Simulation summary

Task: estimate the DFT (PBEsol) result for NbZnNO in P4/nmm.
Answer: cell volume per atom 10.7 Å³/atom

Task: estimate the PET-MAD-S 1.6 (machine-learned potential) result for Co2AlSi2 in P-3m1.
Answer: cell volume per atom 12.0 Å³/atom

Task: estimate the DFT (PBEsol) result for Cs2NaNF6 in Fm-3m.
Answer: cell volume per atom 15.1 Å³/atom

Task: estimate the PET-OMat-S (machine-learned potential) result for Mg4PdRh in Cmmm.
Answer: cell volume per atom 17.7 Å³/atom

Q: What does DFT (r2SCAN) give for Zr2NiAsP in P63/mmc?
A: The cell volume per atom is 16.7 Å³/atom.

Task: estimate the MS0 result for CaCd3Se2Te2 in P3m1.
Answer: cell volume per atom 34.0 Å³/atom

Q: What does DFT (r2SCAN) give for ScAl4N5 in Imm2?
A: The cell volume per atom is 11.2 Å³/atom.

Task: estimate the DFT (r2SCAN) result for RhPt5 in Cmmm.
Answer: cell volume per atom 15.0 Å³/atom

Task: estimate the r2SCAN+D4 result for C7H8S in P21 ((010)-plane biaxial strain: +3.6%).
Answer: cell volume per atom 10.7 Å³/atom

Q: What does PET-OMat-S (machine-learned potential) give for Y3Rh2ZnIn3 in P-62m?
A: The cell volume per atom is 21.8 Å³/atom.

Task: estimate the HISS result for Sc4GeSe3 in Cmmm.
Answer: cell volume per atom 20.4 Å³/atom

Q: What does DFT (r2SCAN) give for RaCaScPO6 in F-43m?
A: The cell volume per atom is 11.7 Å³/atom.

In experiments on FeAl (Pm-3m), the volume is 12.32 Å³/atom (diffraction).
Q: What does MEAM (force field) give for FeAl in Pnma?
A: The cell volume per atom is 13.1 Å³/atom.

Task: estimate the DFT (r2SCAN) result for Cu2GaAlSe4 in C2.
Answer: cell volume per atom 21.7 Å³/atom

Task: estimate the PET-OMAD-S (machine-learned potential) result for Pt6GeSi2 in Cmmm.
Answer: cell volume per atom 15.6 Å³/atom

Q: What does hybrid DFT (HSE06) give for Ti4NbW3Cu4 in P-1 (at 5 GPa)?
A: The cell volume per atom is 14.5 Å³/atom.